Simulation summary

## Cs₃Bi₇Se₁₂ (space group Cm, no. 8)
r2SCAN shifted to the HSE06 gap+SOC results
static index of refraction (electronic only): 3.66
clamped-ion dielectric permittivity ε(∞): 13.4
n at 589 nm: 4.43
Δn(λ → ∞): 0.367
optical anisotropy Δn (589 nm): 0.434
direct absorption edge (α = 1 μm⁻¹): 0.79 eV

## Li8GeO6 (space group P63cm)
r2SCAN shifted to the HSE06 gap results
static index of refraction (electronic only): 1.63
clamped-ion dielectric permittivity ε(∞): 2.66
n at 589 nm: 1.65
Δn(λ → ∞): 0.004
optical anisotropy Δn (589 nm): 0.005
Abbe value: 51

## Rb3AgMg2Cl8 (space group P-3m1)
r2SCAN+rVV10 shifted to the HSE06 gap results
static index of refraction (electronic only): 1.62
clamped-ion dielectric permittivity ε(∞): 2.61
n at 589 nm: 1.64
Δn(λ → ∞): 0.026
optical anisotropy Δn (589 nm): 0.028
Abbe value: 48

## ZrGeO₄ (space group I4₁/a, no. 88)
r2SCAN shifted to the HSE06 gap results
static index of refraction (electronic only): 2.03
clamped-ion dielectric permittivity ε(∞): 4.12
n at 589 nm: 2.06
Δn(λ → ∞): 0.047
optical anisotropy Δn (589 nm): 0.051
Abbe value: 46

## Li₂ZnMnCl₆ (space group R3, no. 146)
r2SCAN+U shifted to the HSE06 gap results
static index of refraction (electronic only): 1.82
clamped-ion dielectric permittivity ε(∞): 3.30
n at 589 nm: 1.85
Δn(λ → ∞): 0.001
optical anisotropy Δn (589 nm): 0.002
Abbe value: 39

## Ca₅GeBi₂ (space group Pnma, no. 62)
r2SCAN+rVV10 shifted to the HSE06 gap results
static index of refraction (electronic only): 3.48
clamped-ion dielectric permittivity ε(∞): 12.1
n at 589 nm: 4.18
Δn(λ → ∞): 0.141
optical anisotropy Δn (589 nm): 0.223
direct absorption edge (α = 1 μm⁻¹): 0.95 eV

## K₆AuCl₅ (space group C2/m, no. 12)
r2SCAN+rVV10 shifted to the HSE06 gap results
static index of refraction (electronic only): 1.67
clamped-ion dielectric permittivity ε(∞): 2.79
n at 589 nm: 1.71
Δn(λ → ∞): 0.001
optical anisotropy Δn (589 nm): 0.001
Abbe value: 23

## SrCoO₃ (space group C2/c, no. 15)
r2SCAN+U shifted to the HSE06 gap results
static index of refraction (electronic only): 2.34
clamped-ion dielectric permittivity ε(∞): 5.49
n at 589 nm: 2.52
Δn(λ → ∞): 0.318
optical anisotropy Δn (589 nm): 0.391
Abbe value: 8.9

## C₁₀H₅BrCl₂N₂ (space group P2₁, no. 4)
r2SCAN+rVV10 shifted to the HSE06 gap results
static index of refraction (electronic only): 1.84
clamped-ion dielectric permittivity ε(∞): 3.38
n at 589 nm: 1.89
Δn(λ → ∞): 0.181
optical anisotropy Δn (589 nm): 0.200
Abbe value: 23

## NiCr3O6 (space group R3)
r2SCAN+U shifted to the HSE06 gap results
static index of refraction (electronic only): 2.73
clamped-ion dielectric permittivity ε(∞): 7.44
n at 589 nm: 2.62
Δn(λ → ∞): 0.328
optical anisotropy Δn (589 nm): 0.962
direct absorption edge (α = 1 μm⁻¹): 1.62 eV

## wurtzite BeSe
r2SCAN shifted to the HSE06 gap results
static index of refraction (electronic only): 2.35
clamped-ion dielectric permittivity ε(∞): 5.53
n at 589 nm: 2.43
Δn(λ → ∞): 0.024
optical anisotropy Δn (589 nm): 0.028
Abbe value: 25
lab value: BeSe (F-43m): electronic permittivity 6.1

## RbCaPSe₄ (space group P2₁/m, no. 11)
r2SCAN+rVV10 shifted to the HSE06 gap results
static index of refraction (electronic only): 2.23
clamped-ion dielectric permittivity ε(∞): 4.97
n at 589 nm: 2.35
Δn(λ → ∞): 0.091
optical anisotropy Δn (589 nm): 0.126
direct absorption edge (α = 1 μm⁻¹): 2.95 eV

## C₁₄H₁₀ClN₃O₄ (space group P-1, no. 2)
r2SCAN+rVV10 shifted to the HSE06 gap results
static index of refraction (electronic only): 1.88
clamped-ion dielectric permittivity ε(∞): 3.52
n at 589 nm: 1.99
Δn(λ → ∞): 0.593
optical anisotropy Δn (589 nm): 0.777
direct absorption edge (α = 1 μm⁻¹): 2.30 eV

## NaTbSeS (space group R3m)
r2SCAN shifted to the HSE06 gap results
static index of refraction (electronic only): 2.29
clamped-ion dielectric permittivity ε(∞): 5.24
n at 589 nm: 2.42
Δn(λ → ∞): 0.127
optical anisotropy Δn (589 nm): 0.167
Abbe value: 13

## CsCl-type RbCl
r2SCAN+rVV10 shifted to the HSE06 gap results
static index of refraction (electronic only): 1.64
clamped-ion dielectric permittivity ε(∞): 2.69
n at 589 nm: 1.66
Abbe value: 52
direct absorption edge (α = 1 μm⁻¹): 6.61 eV
calculated blueshift of the absorption onset from the bandgap: 0.11 eV
lab value: RbCl (Fm-3m): refractive index 1.472 (long-wavelength limit, n infinity), electronic permittivity 2.19

## Ba3Y2O5F2 (space group I4/mmm)
r2SCAN shifted to the HSE06 gap results
static index of refraction (electronic only): 1.82
clamped-ion dielectric permittivity ε(∞): 3.32
n at 589 nm: 1.85
Δn(λ → ∞): 0.015
optical anisotropy Δn (589 nm): 0.016
Abbe value: 41